RbTl2SmBr6 in R3 by r2SCAN+rVV10 (remark: 4f levels left out) => theoretical band gap 4.17 eV
CuBaSbTe3 in P21/m by r2SCAN+rVV10 shifted to the HSE06 gap => n_∞ 3.48, ε_inf 12.1, refractive index at 589 nm 4.57, birefringence in the long-wavelength limit 0.263, birefringence at 589 nm 0.887, direct absorption edge (α = 1 μm⁻¹) 1.51 eV
Cu6Ca2P5 in I4/mmm by r2SCAN => average QTAIM atomic volume of Ca 12.6 Å^3, average QTAIM atomic volume of Cu 12.5 Å^3, average QTAIM atomic volume of P 18.9 Å^3
Ni2NbMg in Fm-3m by r2SCAN => interband ε_2 at 0.5 eV 64, interband ε_2 at 0.75 eV 30, interband ε_2 at 1 eV 22, interband ε_2 at 1.25 eV 16, interband ε_2 at 1.5 eV 18, interband ε_2 at 2 eV 26
Tc4LaGe2 in Cmmm by r2SCAN => real dielectric function ε_1(633 nm) 20, ε_2 at 633 nm 20
ErSeI in Pmmn by r2SCAN+rVV10 (remark: 4f levels left out) => hydrostatic pressure coefficient of the energy gap -155 meV/GPa, theoretical bandgap volume deformation potential α_V 2.32 eV, theoretical V(∂E_g^dir/∂V) 2.32 eV, bulk modulus −V(∂P/∂V) 14.9 GPa
WNb14Ge in Cmmm by r2SCAN => Nb 4d PDOS at E_F (states/eV/Nb atom) 0.94, W 5d PDOS at E_F (states/eV/W atom) 0.49, Ge 4s PDOS at E_F (states/eV/Ge atom) 0.065, Ge 4p PDOS at E_F (states/eV/Ge atom) 0.20
RbSb2F7 in P21/c by r2SCAN+rVV10 => K/G 2.30, v_l 2.93 km s⁻¹, shear sound velocity 1.54 km s⁻¹, average sound velocity 1.72 km s⁻¹, Debye characteristic temperature 199 K, κ_L,min 0.51 W m⁻¹ K⁻¹
RhNiNb in Amm2 by r2SCAN => elastic constant C11 372 GPa, elastic constant C12 187 GPa, elastic constant C13 158 GPa, elastic constant C22 244 GPa, elastic constant C23 226 GPa, elastic constant C33 328 GPa
Ba2CuPtO6 in P-3m1 by r2SCAN+U => interband ε_2 at 0.5 eV 1.0, interband ε_2 at 0.75 eV 1.4, interband ε_2 at 1 eV 1.7, interband ε_2 at 1.25 eV 2.3, interband ε_2 at 1.5 eV 3.4, interband ε_2 at 2 eV 2.1
In6Ca2BaO12 in P-6 by r2SCAN => electron effective mass in the ab plane 0.29 m0, m_e*[001] 0.26 m0
Mg2Ru5GaP2 in P4/mbm by r2SCAN => resistivity × MFP, worst axis 23.0 ×10⁻¹⁶ Ω m²
Sn2Ga4Sr3 in C2/m by r2SCAN => Ga 4s PDOS per atom integrated over occupied states 1.2, barycentre of the filled part of the Ga 4s band referenced to the Fermi energy -6.85 eV, Ga 4p PDOS per atom integrated over occupied states 2.6, barycentre of the filled part of the Ga 4p band referenced to the Fermi energy -2.65 eV, Sn 5s PDOS per atom integrated over occupied states 1.3, barycentre of the filled part of the Sn 5s band referenced to the Fermi energy -7.88 eV
CsTcF5 in Imma by r2SCAN shifted to the HSE06 gap => direct absorption edge (α = 1 μm⁻¹) 4.41 eV, theoretical absorption edge offset above E_g 0.88 eV, direct absorption edge (α = 10 μm⁻¹) 4.48 eV, α at 589 nm (direct transitions only) 0.00 per μm, theoretical maximum power conversion efficiency of a 0.5 μm thick solar cell from direct absorption 0.0 %
In2Co4SrGe4 in I-42m by r2SCAN => hydrostatic pressure coefficient of the energy gap 8.1 meV/GPa, theoretical bandgap volume deformation potential α_V -0.97 eV, theoretical V(∂E_g^dir/∂V) -0.73 eV, bulk modulus −V(∂P/∂V) 119 GPa
PdNiLaGe2 in I-4m2 by r2SCAN => ω_p 4.62 eV, root mean square (RMS) electron velocity on the Fermi surface 4.86 ×10⁵ m/s, ρλ 12.3 ×10⁻¹⁶ Ω m², minimum plasma frequency 4.18 eV, ħω_p (max) 5.39 eV, electrical resistivity times electron mean free path (ρ·λ) for transport along the best axis 10.0 ×10⁻¹⁶ Ω m²
Zn7MgCa2 in P-4m2 by r2SCAN => K_0 56 GPa
Pt2Pd7CaSr2 in R-3m by r2SCAN => nearest-neighbour Pd–Pt distance 2.68 Å, closest Pd–Pd contact distance 2.71 Å, nearest-neighbour Sr–Pd distance 3.12 Å, nearest-neighbour Ca–Pt distance 3.14 Å
Y2H2TeSe in P-3m1 by r2SCAN shifted to the HSE06 gap => n_⊥c (λ = 589 nm) 3.13, n_c(589 nm) 3.20
InY3O in P4/nmm by r2SCAN => CIELAB lightness L* 77, a* value -2, b* 9, CIELAB chroma C* 9
VCrMg14O16 in P4/mmm by r2SCAN+U => conduction-band effective mass 2.60 m0
K2Mg2(SO4)3 in P213 by r2SCAN => volume per atom 12.9 Å³ per atom [measured: volume = 12.84 Å³/atom (diffraction)]
Zn4MgSc2Y in R-3m by r2SCAN => ΔE_f -0.32 eV per atom
orthorhombic barium germanate by r2SCAN => m_e*[001] 0.42 m0, m_e* along a 0.43 m0, electron m* (∥ b) 0.46 m0